Simulation summary

With TPSS, we obtain for the (11-20) surface of NaSnP [P63mc] (9.8 Å film) a computed energy band gap of 0.25 eV. In the lab, bulk NaSnP (P63mc) shows a band gap of 0.95 eV (powder, diffuse reflectance).
Calculations on a two-dimensional structure of TiS2 [No. 164] (3-layer) with DFT (LDA) yield a cleaving energy of 0.41 J/m2.
Calculations on PdCoNi5AgIn4 [No. 25] with DFT (r2SCAN) yield a near-Fermi-level density of states (DOS, window half-width ≈ 0.4 eV) of 0.656 states/eV per atom, a spin polarization around the Fermi energy of -22.14 % and a highest spin magnetic moment among all atomic sites of 1.805 μ_B.
Calculations on Au2P3 [No. 12] with mBJ yield a computed energy separation between the highest filled and lowest empty states of 0.037 eV.
Calculations on the neutral N vacancy (site 5 of 6) in InGa4AlN6 [No. 156] (36-atom cell, chemical potentials of the pure elements) with DFT (LDA) (remark: doubtful: it includes the strain energy of another functional's geometry) yield a formation enthalpy of 5.93 eV.
Calculations on the Na3Cl2Br(110) surface [No. 139] (5.7 Å slab) with DFT (PBEsol) yield an electron affinity of 1.91 eV.
Calculations on Ni2GaAs [No. 31] with PET-OMat-S (machine-learned potential) yield a lowest ω_opt(Γ) (< 0 if imaginary) of 95.68 cm-1.
Calculations on the LiInF4(010) surface [No. 60] (17.6 Å slab) with DFT (PBEsol) yield an ionisation energy of 9.32 eV.
With PBE+D3, we obtain for neutral interstitial Li in Sn6GeSi5 [No. 1] (24-atom cell, chemical potentials of the pure elements) (remark: doubtful: it includes the strain energy of another functional's geometry) a formation enthalpy of -0.22 eV.
With PET-OMat-S (machine-learned potential), we obtain for CuAg7Cd4 [No. 164] a highest zone-center phonon frequency of the computed cell of 235.3 cm-1.
Calculations on Ca3SiN [No. 221] with DFT (PBEsol) yield a near-Fermi-level density of states (DOS, window half-width ≈ 0.4 eV) of 0.699 states/eV per atom, a shear modulus (VRH average) of 41.88 GPa, a modulus of elasticity (Hill average) of 102.6 GPa, a C11 of 113.0 GPa, a C12 of 36.71 GPa and a C44 of 44.54 GPa.
Calculations on the Ta2ZrN3(10-10) surface [No. 189] (13.7 Å slab) with DFT (r2SCAN) yield a near-Fermi-level density of states (DOS, window half-width ≈ 0.2 eV) of 0.335 states/eV per atom.
Calculations on a neutral Si vacancy in A15 Nb3Si [Pm-3n] (32-atom cell, Nb-rich) with PET-MAD-S 1.6 (machine-learned potential) yield a formation enthalpy of 2.65 eV.
With DFT (PBE), we obtain for the gamma-TiAl(110) surface [No. 123] (10.0 Å slab) a mean nearest-neighbour distance of 2.789 angstrom, a film thickness measured between the outermost atomic centers of 7.910 angstrom and a minimum atomic pair distance r_min of 2.773 angstrom.
Calculations on a Se atom occupying a Br lattice site in a sheet of MoAsBr (1 out of 12) with DFT (LDA) (remark: doubtful) yield a net magnetic moment of the simulation cell (spin only) of 0.000 μ_B and a highest spin magnetic moment among all atomic sites of 0.000 μ_B.
With HSEsol, we obtain for neutral interstitial N in hexagonal MnTe (36-atom supercell) a net magnetic moment of the simulation cell (spin only) of 0.346 μ_B and a highest spin magnetic moment among all atomic sites of 4.452 μ_B.
Calculations on K3TlCl4 [No. 221] with DFT (PBE) yield a static relative permittivity of 10.0.
With PET-OMAD-S (machine-learned potential), we obtain for the Zn3S2Se(11-20) surface [No. 156] (3.9 Å slab) a surface energy per unit area of 0.37 J/m2.
Calculations on the NiCuAl(11-20) surface [No. 156] (4.0 Å slab) with DFT (PBEsol) yield a WF of 4.47 eV.
With DFT (r2SCAN), we obtain for the neutral Zn vacancy (site 2 of 3) in Cd2Zn3S3Te2 [No. 160] (30-atom cell, chemical potentials of the pure elements) a formation enthalpy of 3.50 eV.
With DFT (PBE), we obtain for Bi substituting for Sn (site 1 of 2) in HfSn2GeO8 [Cmm2] (1 in 4) a cell parameter a of 6.761 angstrom, a unit cell dimension b of 6.815 angstrom, a unit-cell edge length c of 6.407 angstrom, an average distance from the dopant site to its 6 nearest neighbors of 2.224 angstrom and a volume change per atom of 3.253 %.
Calculations on a sheet of orthorhombic Bi2Se3 [Pnma] (2 layers) with HSE06@PBE yield an ionisation energy of 5.64 eV.
Calculations on rhombohedral WS2 with PBE+D3(BJ) yield an average electron effective mass of 0.53 m_e.
Calculations on a neutral Ni antisite on the Sn site in Ni4AuCuSn2 [No. 166] (32-atom supercell) with DFT (PBEsol) yield a near-Fermi-level density of states (DOS, window half-width ≈ 0.4 eV) of 0.690 states/eV per atom.